Ca2Cu4Ga3 (Cmce) by DFT (r2SCAN) => reflectance (λ = 450 nm) 63 %, reflectance (λ = 550 nm) 70 %, reflectance (λ = 633 nm) 74 %, reflectance (λ = 650 nm) 75 %
aurous iodide (P4_2/ncm) by r²SCAN+rVV10 => bulk modulus B0 18 GPa; vs measured: bulk modulus = 18.1 GPa (295 K, synchrotron powder XRD in a diamond-anvil cell to 3.3 GPa)
La9Bi5O5 (P4/n) by r²SCAN+rVV10 => DOS(EF) (with SOC) 0.35 per eV per atom
PtIn2 (Fm-3m) by DFT (r2SCAN) => rigidity modulus 31.4 GPa, Young's modulus of elasticity 85.8 GPa, Poisson's coefficient ν 0.37, ρ_calc 10.7 g/cc, B 108 GPa, A^U 0.02; vs measured: density = 10.94 g/cm³ (damiaoite, given as specific gravity)
Fr2CuInCl6 (Fm-3m) by r²SCAN+rVV10 => calculated bandgap 0.07 eV
Fr2MgSe2 (Ibam) by r²SCAN+rVV10 => energy offset between the first and second valence bands 0.20 eV
Pt4AuZn5 (P4/mmm) by DFT (r2SCAN) => N(EF) 0.22 per eV per atom
BaCo2GeAs (I4mm) by DFT (r2SCAN) (remark: With all its spins parallel, the crystal lies 30 meV per spin above this order in r2SCAN, which is far less than in the model. So its spins don't follow the model, and none of these values can be relied on) => site-averaged Co spin moment (incl. induced contributions) 0.83 μ_B
Ca2Rh3Si5 (C2/c) by DFT (r2SCAN) => calculated bandgap 0.00 eV
MgGa2TiO6 (R3) by DFT (r2SCAN) => volume per atom 9.9 Å3/atom
Sc3MnIr4 (P4/mmm) by DFT (r2SCAN) => size of the spin moment per manganese atom with spin-orbit interaction included 3.96 μ_B
CaAu2Ge2 (I4/mmm) by DFT (r2SCAN) => hyperbolic window width 0.44 eV, mean ε2 over 800–2500 nm (interband only, no Drude term) 23
hexagonal HfRuP by DFT (r2SCAN) => bulk modulus B0 235 GPa
Y3PdTe2 (C2/m) by r²SCAN+rVV10 => Pd-site Vzz -4.07 ×10²¹ V/m², asymmetry parameter η of the Pd EFG tensor 0.45, abs(CQ) for Pd 65.0 MHz, highest Pd NQR frequency 18.8 MHz
Yb2PdGe6 (Amm2) by DFT (r2SCAN) => average QTAIM charge of Yb 1.44 e, average QTAIM charge of Pd -0.87 e, average QTAIM charge of Ge -0.33 e
Zr4FeZn (P4/mcc) by DFT (r2SCAN) (remark: metallic, and in good metals electrons carry most of the heat) => B/G ratio 4.28, P-wave velocity VP 4.38 km s⁻¹, S-wave velocity VS 1.85 km s⁻¹, average sound velocity 2.09 km s⁻¹, T_Debye 231 K, κL,min 0.62 W m⁻¹ K⁻¹
CaEuReH6 (F-43m) by DFT (r2SCAN) => volume per atom 11.1 Å3/atom
NaBi6O4(AsO4)4 (P-1) by DFT (r2SCAN) => ρλ along the worst axis 224 ×10⁻¹⁶ Ω m², charge-current spin polarization Pj -92 %
KCd2Zn2P3 (R-3m) by DFT (r2SCAN) => ε″ (interband, 3 eV) 9.6, ε″ (interband, 5 eV) 10
Sr4PSe2Cl (I4/mmm) by r²SCAN+rVV10 => P 3p PDOS per atom integrated over occupied states 5.0, VBM-referenced center of mass of the occupied P 3p partial DOS -0.60 eV, Se 4p PDOS per atom integrated over occupied states 5.4, VBM-referenced center of mass of the occupied Se 4p partial DOS -2.30 eV, Cl 3p PDOS per atom integrated over occupied states 5.8, VBM-referenced center of mass of the occupied Cl 3p partial DOS -5.17 eV
Ba2Mn(PO4)2 (P2_1/c) by r²SCAN+U => average Bader volume of Ba 25.1 Å^3, average Bader volume of Mn 10.3 Å^3, average Bader volume of P 2.8 Å^3, average Bader volume of O 16.1 Å^3
Sr2Pd7 (R-3m) by DFT (r2SCAN) => PDOS(EF) of strontium 4d orbitals per eV per atom of Sr 0.15, PDOS(EF) of palladium 4d orbitals per eV per atom of Pd 0.87
MnAl2Te4 (P-42m) by r²SCAN+rVV10 => abs(CQ) for Al 0.752 MHz, highest Al NQR frequency 0.211 MHz, Te-site Vzz -27.1 ×10²¹ V/m², asymmetry parameter η of the Te EFG tensor 0.61
Ti2IrPd (P4/mmm) by DFT (r2SCAN) => unscreened plasma frequency 4.66 eV, √⟨v_F²⟩ 3.87 ×10⁵ m/s, product of resistivity and mean free path 9.57 ×10⁻¹⁶ Ω m², smallest principal plasma frequency 4.61 eV, maximum plasma energy ħω_p 4.78 eV, ρλ product along the best axis 9.17 ×10⁻¹⁶ Ω m²
Ca4Mn2Al2O11 (Fmmm) by r²SCAN+U => Al–O nearest-neighbor distance 1.75 angstrom, Mn–O nearest-neighbor distance 1.77 angstrom, Ca–O nearest-neighbor distance 2.25 angstrom
LaMgPd2Zn (I-4m2) by DFT (r2SCAN) => calculated bandgap 0.00 eV
CsRb2SrBr5 (Immm) by r²SCAN+rVV10 shifted to the HSE06 gap => photon energy hν at the 1 per micron onset of direct absorption 5.25 eV, calculated onset energy in excess of the band gap Eg 0.25 eV, photon energy hν at the 10 per micron onset of direct absorption 6.37 eV, α_dir(589 nm) 0.00 per μm, ideal solar cell efficiency for a 0.5 μm thick absorber with direct absorption only 0.0 %
ScGa2 (I41/amd) by DFT (r2SCAN) => N(EF) 0.52 per eV per atom
Zn3Ga2Sn (C2/m) by DFT (r2SCAN) => calculated band gap in the presence of spin-orbit coupling 0.00 eV
ScCo2Sn (P63/mmc) by DFT (r2SCAN) => DOS(EF) (with SOC) 0.48 per eV per atom
Sc3RuIr2Ge3 (Amm2), 193Ir Mössbauer spectrum by DFT (r2SCAN) => δ(Ir) relative to metallic Ir -0.09 mm/s
Ba5Au3 (C2/m) by DFT (r2SCAN) => formation energy per atom -0.60 eV atom⁻¹